formula, space group, system, method, remark, result, measured
Zn₃PbSeTe₃, Amm2, -, GGA-PBEsol, -, volume 29 Å³/atom, -
SnAu₃Cu₂, Cmmm, -, LDA, -, calculated band gap 0.0 eV, -
ordered GaSe₀.₆₂₅S₀.₃₇₅, P3m1, -, r2SCAN+D3(BJ), -, formation energy -0.7 eV/atom, -
GaNi₄La₂Si₃, P4̄m2, -, GGA-PBEsol, -, calculated band gap 0.0 eV, -
ordered BaCaZnAs₀.₅P₀.₅Bi, Cm, at 1.5 GPa, GGA-PBEsol, doubtful: the gap is so narrow that the bands may be crossed or inverted, calculated smallest direct gap 0.193 eV, -
Mo₂VTi₂, R3̄m, -, r²SCAN, -, volume 15 Å³/atom, -
C₂HCl₅, Pnma, at 0.5 GPa, HSE06+D3, -, longest distance from C to its first shell of neighbours 1.545 Å; change in volume -6.846 %, -
Co₄TaGe₆, I4̄2m, -, rVV10, doubtful: it includes the strain energy of another functional's geometry, formation energy 0.0 eV/atom, -
A15 V3Au, Pm-3n, -, GGA-PBEsol, -, volume 14 Å³/atom, V3Au (Pm-3m): volume 15.57 Å³/atom (diffraction)
WMn₃O₆, R3̄, uniaxial strain ε = -1.5% along [112̄0], TASK, not the ground state, largest spin moment on one atom 4.595 μB, "unstrained WMn3O6 (Ni3TeO6-type, R3): ordered moment 4.2 μB (for Mn, 5 K, neutron powder diffraction)"
Pd₆MnNb, P4/mmm, at 10 GPa, r²SCAN, -, transverse speed of sound in a polycrystal 2.965 km/s; elastic Debye temperature 406.2 K, -
YLa₆Se₈, Fm3̄m, -, HSE, -, volume 30 Å³/atom, -
Cu₃Cr, Pm3̄m, lattice parameters set to CrIr₃ values, GGA-PBEsol, -, bulk modulus 86 GPa, -
Fe₂MnSi, Fm3̄m, -, LDA, -, volume 10 Å³/atom, volume 10.92 Å³/atom (diffraction)
ScHOSe, P2₁/m, -, SevenNet-0 (machine-learned potential), -, volume 15 Å³/atom, -
CaPbCu4O6, P21/m, -, SevenNet-l3i5 (machine-learned potential), -, volume 13 Å³/atom, -